Computed values

When In$_{2}$AlPSb$_{2}$ [Cm] (at 4 GPa) is calculated with DFT-r2SCAN, the volume is 27.9 Å³ per atom.
In the lab, unstrained AgAlO2 (3-layer polytype, R-3m) shows a band gap of 3.2 eV (powder, diffuse reflectance). We ran evGW0@PBEsol on delafossite silver aluminate [R$\bar{3}$m] (under biaxial strain of +1.5% in the (10$\bar{1}$0) plane, other dimensions fixed) and found that its calculated band-gap energy is 2.49 eV.
When Ca$_{2}$CdSeO$_{6}$ [R3] (fixed Ca$_{2}$CdTeO$_{6}$ cell) is calculated with B3LYP, the calculated band-gap energy is 2.89 eV.
When Ba$_{4}$SrO$_{5}$ [I4/m] ([110]–[001] shear strain: +3.38%) is calculated with r2SCAN+D4, the lowest optical phonon frequency at Γ (imaginary shown as negative) is 74.93 cm^-1, the mean electronic dielectric constant ε$_{∞}$ is 3.840 and the n$_{∞}$ (orientational average) is 1.960.
We ran SevenNet-l3i5 (machine-learned potential) on indium(I) bromide (InBr) [Cmcm] and found that its largest normal-mode wavenumber at the simulation cell's Brillouin-zone center is 80.98 cm^-1.
We ran HSEsol+SOC on Y$_{2}$Ni$_{2}$Te [P$\bar{6}$m2] (under biaxial strain of +2% in the (0001) plane, other dimensions fixed) and found that its calculated band-gap energy is 0.00 eV.
When Pb3ZnSTe2Se [Pm] (+2.4% uniaxial strain along [001]) is calculated with DFT-HSE06, the volume is 31.8 Å³ per atom.
We ran DFT-r2SCAN on Si$_{4}$C$_{3}$Ge [P$\bar{4}$3m] (ε$_{biax}$ = -3% in the (001) plane) (remark: doubtful) and found that its ab-plane electron-phonon resistivity at room temperature is 35.00 micro-ohm cm, its phonon-limited resistivity along the c axis at room temperature is 40.10 micro-ohm cm, its λ is 0.200 and its mean free path of electrons at room temperature is 16.85 nm.
When Zn$_{3}$Pt$_{6}$CoNi$_{2}$ [C2/m] is calculated with MACE-MPA-0 (machine-learned potential), the polycrystalline shear modulus in the Voigt-Reuss-Hill approximation is 75.20 GPa, the Hill Young's modulus E$_{H}$ is 200.1 GPa, the Hill-averaged Poisson ratio is 0.330, the polycrystalline P-wave velocity is 4.407 km s⁻¹, the S-wave velocity of the polycrystalline material is 2.218 km s⁻¹ and the θ$_{D}$ from elastic constants is 307.5 K.
When Ga6P3As2Sb [Pmm2] is calculated with PET-MAD-S 1.6 (machine-learned potential), the volume is 22.4 Å³ per atom.
When Hf2Mo [P-3m1] is calculated with DFT-r2SCAN, the ρλ product along [001] is 9.590 10⁻¹⁶ Ω m².
We ran DFT-HSE06 on SrMg$_{5}$As$_{4}$ [P$\bar{3}$m1] (fixed SrMg$_{5}$P$_{4}$ cell) and found that its calculated band-gap energy is 1.62 eV.
We ran DFT-PBEsol on Ba$_{2}$Te$_{2}$SeS [P1] and found that its K$_{0}$ is 29 GPa.
When AlIn$_{2}$As$_{3}$ [P6$_{3}$22] is calculated with DFT-PBEsol, the DOS near E$_{F}$ (about ±0.4 eV) is 0.392 states/eV per atom, the largest normal-mode wavenumber at the simulation cell's Brillouin-zone center is 205.2 cm^-1 and the ΔE$_{mix}$ vs. P63/mmc AlAs and P63/mmc InAs is 53.38 meV/atom.
We ran DFT-r2SCAN on ScCu$_{4}$ZnAl$_{2}$ [P4/mmm] and found that its DOS near E$_{F}$ (about ±0.2 eV) is 0.360 states/eV per atom.
When Ag$_{2}$HgSnS$_{3}$Se [Cm] is calculated with DFT-r2SCAN, the lowest optical phonon frequency at Γ (imaginary shown as negative) is 19.88 cm^-1.